MgZnCl<sub>4</sub> (C2/m, #12) by MACE-MPA-0+D3(BJ) (machine-learned potential) (remark: without LO-TO splitting) -> highest zone-center phonon 307 cm-1
olivine lithium cobalt phosphate by DFT (PBE) -> lattice constant a 9.146 Å, lattice constant b 6.343 Å, lattice constant c 4.914 Å, density 3.748 g/cm³, mean distance to the nearest neighbour 1.687 Å, shortest distance from Co to its first shell of neighbours 1.989 Å [experimental value: a = 10.2 Å (olivine, orthorhombic, Pnma setting, on the paper's own axes)]
Mn<sub>4</sub>O<sub>3</sub>S<sub>3</sub> (R32, #155), +3% biaxial strain in the (0001) plane by PBE+D2 (remark: doubtful: the gap is so narrow that the bands may be crossed or inverted) -> calculated band gap 0.13 eV
TiSSe, sheet by DFT (PBEsol) (remark: without LO-TO splitting) -> highest zone-center phonon 371 cm-1
Ni<sub>2</sub>PI (Cm, #8), +3.6% biaxial strain in the (001) plane by PW91 -> density of states within about 0.2 eV of the Fermi level 0.699 states/eV per atom
Si5C3Ge2 (I-4m2), -1.5% biaxial strain in the (001) plane by DFT-LDA -> density of states within about 0.2 eV of the Fermi level 0.199 states/eV per atom
InGa<sub>5</sub>Al<sub>2</sub>N<sub>8</sub> (I-4m2, #119), +1% biaxial strain in the (001) plane by GLLB-SC -> electron effective mass 0.20 m_e
cadmium germanium nitride (CdGeN<sub>2</sub>) (P3m1, #156), +1% biaxial strain in the (0001) plane by DFT (PBE) -> density of states within about 0.2 eV of the Fermi level 0.149 states/eV per atom, energy relative to the unstrained cell 1.491 meV/atom, mean in-plane stress, positive in tension 1.965 GPa, mean Fermi velocity 1.797 10⁵ m/s
HfZrTiN<sub>3</sub> (P3m1, #156), -1% uniaxial strain along [0001] by SevenNet-l3i5 (machine-learned potential) -> energy relative to the unstrained cell 0.996 meV/atom, uniaxial stress, positive in tension -2.833 GPa
Ti<sub>3</sub>Sn (Pm-3m, #221) by DFT (PBEsol) -> volume 17.4 Å³/atom
MoSeTe, sheet, +1.5% uniaxial strain along a shortest lattice vector by PET-OMAD-S (machine-learned potential) -> energy relative to the unstrained cell 2.092 meV/atom, uniaxial stress, positive in tension 1.356 N/m
KLaTiNbO6 (F-43m), -0.8% uniaxial strain along [111] by DFT (PBEsol) -> density of states within about 0.2 eV of the Fermi level 0.208 states/eV per atom, energy relative to the unstrained cell 0.580 meV/atom, uniaxial stress, positive in tension -1.740 GPa
Cs<sub>3</sub>Rb<sub>3</sub>CoO<sub>4</sub> (P6<sub>3</sub>mc, #186) by r2SCAN meta-GGA -> largest spin moment on one atom 2.570 μB
ZnSnO2 (P4mm) by rev-vdW-DF2 -> hole mass (harmonic mean over directions) 0.907 m_e
ThPdSn (F-43m) by DFT (PBEsol) -> formation energy -0.90 eV/atom
silver chromite (AgCrO<sub>2</sub>) (P2/m, #10) by DFT (PBEsol) -> mean distance from the Ag site to its 6 nearest neighbours 2.632 Å
rock salt erbium monosulfide, +2.4% uniaxial strain along [001] by WC (remark: not the ground state) -> density of states within about 0.2 eV of the Fermi level 7.575 states/eV per atom, mean Fermi velocity 0.304 10⁵ m/s, spin polarisation near the Fermi level -97.53 %, largest spin moment on one atom 2.284 μB
GaAl<sub>2</sub>P<sub>2</sub>As (Imm2, #44), +3% shear strain between [001] and [100] by GFN1-xTB (tight binding) -> energy relative to the unstrained cell 2.847 meV/atom, shear stress 1.393 GPa
Sn4SSe3 (P4/mmm) by vdW-DF -> formation energy -0.53 eV/atom
Bi4Se3Te3, sheet by revPBE+D3(BJ) -> calculated band gap 1.03 eV
Cu<sub>3</sub>Pb (P-6m2, #187) by r2SCAN+D3(BJ) (remark: doubtful: it includes the strain energy of another functional's geometry) -> formation energy 0.41 eV/atom
Ni<sub>2</sub>InSb (Pmma, #51), -2% uniaxial strain along [001] by DFT (PBE) -> density of states within about 0.2 eV of the Fermi level 0.481 states/eV per atom, energy relative to the unstrained cell 2.199 meV/atom, uniaxial stress, positive in tension -1.999 GPa
ε-molybdic oxide by rev-vdW-DF2 -> lattice constant a 3.902 Å, lattice constant b 3.703 Å, lattice constant c 7.263 Å, density 4.683 g/cm³, mean distance to the nearest neighbour 1.770 Å, β of the conventional cell 103.4 ° [experimental value: a = 3.954, b = 3.687, c = 7.095 Å (on the paper's own axes); MoO3 (orthorhombic, Pnma): density 4.69 g/cm³]
TbMn<sub>4</sub>Co<sub>5</sub>Ge<sub>4</sub> (I4/mcm, #140) by DFT (PBE) -> volume 13.5 Å³/atom
Mg<sub>4</sub>PdZn (C2/m, #12), +0.5% uniaxial strain along [010] by DFT (PBE) -> lattice constant a 10.64 Å, lattice constant b 3.338 Å, lattice constant c 6.655 Å, density 3.982 g/cm³, mean distance to the nearest neighbour 2.772 Å, shortest distance from Pd to its first shell of neighbours 2.755 Å
ZrMoSe4 (P2/m) by rVV10 -> density 6.007 g/cm³, mean distance to the nearest neighbour 2.633 Å, lattice constant a 6.217 Å, lattice constant b 3.592 Å, lattice constant c 6.227 Å, β of the conventional cell 90.02 °
τ-boride Hf<sub>2</sub>Ni<sub>21</sub>B<sub>6</sub> by DFT (PBE) -> lattice constant a 10.56 Å
Mg5ZnO6 (P2/m) by HSE06@PBE -> calculated band gap 5.25 eV
TiMoH (Amm2, #38) by DFT (PBEsol) -> density of states within about 0.2 eV of the Fermi level 0.666 states/eV per atom, mean Fermi velocity 4.080 10⁵ m/s
Ba<sub>2</sub>CaTa<sub>3</sub>O<sub>9</sub> (P4/mmm, #123) by DFT (PBEsol) -> formation energy -2.95 eV/atom
Pb<sub>5</sub>C<sub>4</sub>Ge (R3m, #160), at 6 GPa by MACE-MPA-0 (machine-learned potential) -> volume 19.6 Å³/atom
Pt<sub>2</sub>Al<sub>3</sub> (P-3m1, #164), at 4 GPa by DFT (PBE) -> resistivity times mean free path, ρλ (along c) 27.47 10⁻¹⁶ Ω m²